First-principles data

alpha-Fe was studied in PBEsol, where its B$_0$ equals 222 GPa. In experiments on it, the bulk modulus is 170 GPa (isothermal). Within PW91, ZnGeN$_2$ (space group R3m, no. 160) is found to have a V/N of 12.1 A^3/atom. When ZnGeN2 (Pna21) is measured, the volume is 11.40 Å³/atom (diffraction). Within PBE, HfVO$_4$ (hafnium vanadium oxide) (space group Pc, no. 7) (under biaxial strain of +1.5% in the (010) plane) is found to have an electronic density of states near the Fermi level (within about 0.4 eV) of 0.302 states/eV per atom, a spin polarization near the Fermi level of 99.36 % and a highest spin magnetic moment among all atomic sites of 1.153 μB. HgZn$_2$S$_2$Te (space group P3m1, no. 156) was studied in PET-OMAD-S (machine-learned potential), where its lowest optical phonon frequency at Γ (imaginary shown as negative) equals 21.58 cm^-1. Within PET-OMat-S (machine-learned potential), SnCSi (space group C2/m, no. 12) is found to have a lowest optical phonon frequency at Γ (imaginary shown as negative) of 124.3 cm^-1. Within HSE06@PBE, ZnO (zinc oxide) (under biaxial strain of +3% in the (11$\bar{2}$0) plane) is found to have a computed energy band gap of 2.22 eV. As measured, unstrained ZnO (adamantine, P63mc) has a band gap of 3.3 eV (300 K). InScSiGeO$_7$ (space group P1, no. 1) was studied in PBE, where its electron effective mass m* equals 0.43 m0. Hf4ZrC4O (space group R3m) was studied in PBE, where its cell length a equals 3.292 angstrom, its lattice parameter c equals 40.15 angstrom, its mass density equals 11.49 g/cc, its mean nearest-neighbour (NN) spacing equals 2.283 angstrom, its minimum first-shell distance around Hf equals 2.230 angstrom and its longest center-to-vertex distance in the Hf coordination polyhedron equals 2.386 angstrom.